ordered In0.5Ga0.25Al0.25P0.5As0.5 (Pm) was studied in HSE06 hybrid DFT, where its calculated smallest direct gap equals 1.070 eV.

Within GW (G₀W₀@PBE), GaBAsP (R3m) (uniaxially strained by +1.5% along [1-100]) is found to have a calculated smallest direct gap of 1.819 eV.

ordered Hf0.5Zr0.5O2 (P-4m2) (under biaxial strain of +3% in the (001) plane) was studied in revPBE, where its calculated smallest direct gap equals 3.874 eV.

ordered Na0.5Li0.5Ta0.5Nb0.5O3 (R3) was studied in HSE06@PBE, where its calculated smallest direct gap equals 5.123 eV.

Within DFT-LDA, ordered Cd0.25Zn0.75Se (P-43m) is found to have a calculated smallest direct gap of 0.835 eV. Experimentally, Cd0.25Zn0.75Se (alloy, F-43m) has a band gap of 2.46 eV (film, 15 K, photoluminescence).

Within DFT (PBEsol), Mn2Ba2OSe2F2 (I4/mmm) (collinear AFM, moments changing sign from one (101) plane to the next) is found to have a calculated smallest direct gap of 0.462 eV.

Within HSEsol, zinc blende Si0.5Ge0.5 is found to have a calculated smallest direct gap of 2.214 eV.

ordered W0.5Mo0.5Se0.5Te1.5 (P-3m1) was studied in optB88-vdW, where its calculated smallest direct gap equals 0.913 eV.